Q: What does PET-OMat-S (machine-learned potential) give for TiIrPt2 (space group P4/mmm) (remark: without LO-TO splitting)?
A: The maximum zone-center phonon frequency (no LO-TO splitting) is 200 cm-1.

Q: What does HSEsol give for rock salt ZrN ((111) biaxial strain, ε = +1.5%)?
A: The calculated energy gap is 0.00 eV.
Experimentally, unstrained ZrN (NaCl type, Fm-3m) has a band gap of 0 eV (a metal, no gap).

Q: What does SCAN give for β-HgS?
A: The mean atomic volume is 25.8 Å3/atom.
Experiment gives it a volume of 25.05 Å³/atom (diffraction).

Q: What does hybrid DFT (HSE06) give for PdNiB₂ (space group No. 31)?
A: The mean atomic volume is 9.1 Å3/atom.

Q: What does SCAN+rVV10 give for V₄Ni (space group No. 69)?
A: The mean density of states in a window of roughly ±0.4 eV centred on EF is 1.245 states/eV per atom.

Q: What does DFT (PBEsol) give for WZrO4 (space group Imm2)?
A: The compression modulus is 130 GPa.

Q: What does DFT (r2SCAN) give for BeZnSnSiP₄ (space group No. 82) (with the lattice vectors of BeCdSnSiP₄) (remark: without LO-TO splitting)?
A: The maximum zone-center phonon frequency (no LO-TO splitting) is 491 cm-1.

Q: What does PET-OMAD-S (machine-learned potential) give for Y₅Mg (space group No. 187)?
A: The GH is 18.21 GPa, the Young's modulus E in the Hill approximation is 46.51 GPa, the single-crystal elastic constant C11 is 55.29 GPa, the single-crystal elastic constant C12 is 23.14 GPa, the single-crystal elastic constant C13 is 22.98 GPa and the single-crystal elastic constant C33 is 65.23 GPa.

Q: What does DFT (r2SCAN) give for Hg₆S₅Se (space group No. 156)?
A: The ρ is 7.503 g/cm3, the mean NN distance is 2.575 Å, the a is 4.220 Å, the lattice parameter c is 20.70 Å and the average of the 4 shortest interatomic distances from the Hg site is 2.586 Å.

Q: What does hybrid DFT (HSE06) give for Ga₂AlNSb₂ (space group No. 44)?
A: The mean density of states in a window of roughly ±0.2 eV centred on EF is 0.088 states/eV per atom.

Task: estimate the DFT (PBEsol) result for BaPt₂Cu₂ (space group No. 139) (remark: without LO-TO splitting).
Answer: maximum zone-center phonon frequency (no LO-TO splitting) 175 cm-1

Q: What does DFT (LDA) give for ordered Mg₀.₈Zn₀.₂Se (space group No. 160) (uniaxially strained by +1.5% along [1-100])?
A: The calculated lowest direct band-gap energy E_dir is 1.675 eV.

Task: estimate the SevenNet-l3i5 (machine-learned potential) result for Mn₃Al (space group No. 225) (remark: not the ground state).
Answer: lowest ω_opt(Γ) (< 0 if imaginary) -60.19 cm-1

Q: What does DFT (PBEsol) give for B₆P₂AsSb₃ (space group No. 156) ((10-10) biaxial strain, ε = -0.8%)?
A: The energy relative to the unstrained structure is 1.887 meV per atom and the mean biaxial stress (tension positive) is -2.577 GPa.

Task: estimate the PET-OMat-S (machine-learned potential) result for Sr₃Mg₂Cu₂As₄ (space group No. 164).
Answer: compression modulus 52 GPa

Q: What does hybrid DFT (HSE06) give for Zn₆S₃Se₂Te (space group No. 156) ((0001) biaxial strain, ε = -0.75%)?
A: The out-of-plane strain ε⊥ for the (0001) orientation is 0.440 %.

Q: What does DFT (PBEsol) give for Ni₄HgSb (space group No. 12)?
A: The mean density of states in a window of roughly ±0.2 eV centred on EF is 0.718 states/eV per atom, the GH is 28.47 GPa, the Young's modulus E in the Hill approximation is 80.86 GPa, the Voigt-Reuss-Hill Poisson ratio ν_VRH is 0.420, the longitudinal sound speed in the polycrystalline material is 4.234 km/s and the shear sound speed (polycrystalline) is 1.574 km/s.

Q: What does hybrid DFT (HSE06) give for Ge3Si (space group P3m1)?
A: The calculated energy gap is 0.72 eV.

Q: What does DFT (PBEsol) give for In₂AlGaSe₄ (space group No. 1) ((001) biaxial strain, ε = -0.8%)?
A: The calculated lowest direct band-gap energy E_dir is 0.818 eV.

Q: What does mBEEF give for Mo3Rh2Co (space group P-6m2) (at 8 GPa)?
A: The mean atomic volume is 13.4 Å3/atom.

Task: estimate the PET-OMat-S (machine-learned potential) result for L10 MnPd (remark: doubtful: it relaxed to a cell whose proportions differ from the given one's by over 8%).
Answer: mean atomic volume 15.2 Å3/atom
When MnPd (P4/mmm) is measured, the volume is 14.84 Å³/atom (diffraction).

Task: estimate the PET-OMat-S (machine-learned potential) result for CV₂ (space group No. 164) (uniaxially strained by +1% along [0001]) (remark: without LO-TO splitting).
Answer: maximum zone-center phonon frequency (no LO-TO splitting) 661 cm-1

Q: What does PET-OMat-S (machine-learned potential) give for La₂Ni₂AlSi (space group No. 99) (remark: without LO-TO splitting)?
A: The maximum zone-center phonon frequency (no LO-TO splitting) is 302 cm-1.

Task: estimate the B3PW91 result for B20 RuGe (space group P213) (+2.25% biaxial strain in the (111) plane, other dimensions held) (remark: doubtful).
Answer: calculated lowest direct band-gap energy E_dir 1.066 eV
In the lab, unstrained RuGe (B20 cubic, P213) shows a band gap of 0.15 eV (ceramic, electrical resistivity).

Task: estimate the hybrid DFT (HSE06) result for Mo₃Ru (space group No. 10) (with the lattice vectors of Mo₃Ag).
Answer: calculated energy gap 0.00 eV
Experiment gives unstrained Mo3Ru (A15, Pm-3n) a band gap of 0 eV (a metal, no gap).

Q: What does HSE12 give for A15 Nb3Sn (space group Pm-3n)?
A: The calculated energy gap is 0.00 eV.
In the lab, Nb3Sn (Pm-3n) shows a band gap of 0 eV (A15, a metal, no gap).

Q: What does TM give for cubic SrF₂ (relaxed from Pnma) (remark: doubtful: it includes the strain energy of another functional's geometry)?
A: The relative energy (fluorite-type polymorph taken as zero) is -0.02 meV per atom.

Task: estimate the MACE-MPA-0 (machine-learned potential) result for Mn3HgTe4 (space group R3m) (remark: not the ground state).
Answer: GH 13.34 GPa, Young's modulus E in the Hill approximation 36.11 GPa, single-crystal elastic constant C11 64.63 GPa, single-crystal elastic constant C12 34.05 GPa, single-crystal elastic constant C13 27.65 GPa and single-crystal elastic constant C33 61.56 GPa

Task: estimate the DFT (PBEsol) result for BSiGeP (space group No. 9).
Answer: Vickers hardness (empirical model) 13.43 GPa, longitudinal sound speed in the polycrystalline material 7.915 km/s, shear sound speed (polycrystalline) 4.883 km/s and Debye temperature from elastic constants 638.3 K

Q: What does DFT (PBEsol) give for La₃C (space group No. 166)?
A: The single-crystal elastic constant C13 is 12.44 GPa, the single-crystal elastic constant C33 is 30.35 GPa, the single-crystal elastic constant C44 is 5.06 GPa, the isotropically averaged Drude plasma energy is 3.455 eV, the in-plane Drude plasma frequency is 3.574 eV and the Drude plasma frequency for light polarized along c is 3.203 eV.

Task: estimate the hybrid DFT (HSE06) result for Lu3CuAg2O6 (space group C2/m).
Answer: formation energy per atom -2.39 eV atom⁻¹

Q: What does SOGGA give for NiAuSn4 (space group P4/mmm)?
A: The mean density of states in a window of roughly ±0.4 eV centred on EF is 0.460 states/eV per atom.